DFT results

At the r²SCAN level, the barium lanthanum scandium oxide BaLaScO4 in P2_1 shows a ρ of 5.81 g/cm^3, a decomposition energy (negative if stable) of 37 meV/atom and an energy of cohesion of 6.57 eV per atom.

According to r2SCAN+U, the silver cobalt fluoride AgCoF3 in Imma has a ρ of 5.92 g/cm^3 and a decomposition energy (negative if stable) of -4 meV/atom.

According to r²SCAN, the platinum aluminum silicide Pt4AlSi in P4/nmm has a phonon-limited resistivity at 300 K along the most conductive direction (r2SCAN) of 2.66 μΩ·cm, a r2SCAN electrical resistivity anisotropy ratio (max/min) of 1.15, a phonon-limited resistivity at 77 K from the Ziman formula (r2SCAN) of 0.46 μΩ·cm, a temperature coefficient of the phonon-limited resistivity at 300 K in r2SCAN of 0.371 % per K, a Drude momentum relaxation time at T = 300 K calculated with r²SCAN of 45.4 fs and an intraband plasma energy at the r2SCAN level of 6.24 eV.

According to r²SCAN, the tungsten manganese phosphide WMnP2 in P6_3/mmc has an average volume per atom of 14 A^3/atom.

According to r2SCAN+U+rVV10, NiClF in P3m1 has an enthalpy of formation of -1.5 eV per atom.

At the HSE06 level, the barium yttrium silver telluride BaYAgTe3 in Cmcm shows a calculated minimum vertical gap between the valence and conduction bands of 1.68 eV.

At the PBE level, the sodium manganese chloride Na2MnCl4 in Fd-3m shows an average volume per atom of 25 A^3/atom. In experiments on Na2MnCl4 (Pbam), the volume is 22.66 Å³/atom (diffraction).

According to r²SCAN, BiCoIrO6 in P312 has an average volume per atom of 12 A^3/atom.

According to PBE, intermetallic Y2MgPt2 in P4/mbm has a net spin moment of 0.0 μ_B/atom.

According to r²SCAN, the barium gadolinium palladium oxide BaGd2PdO5 in P4/mbm has a bulk modulus K of 141 GPa.

At the r2SCAN+D3 level, calcium selenogallate in Pc shows a ρ of 4.38 g/cm^3. When CaGa2Se4 (BaIn2Se4 type, Fddd) is measured, the density is 4.68 g/cm³ (directly measured density).

According to PBE, the europium cobalt silicide EuCo2Si2 in I4/mmm has a shear modulus μ of 82.7 GPa and a Young's modulus of 199 GPa.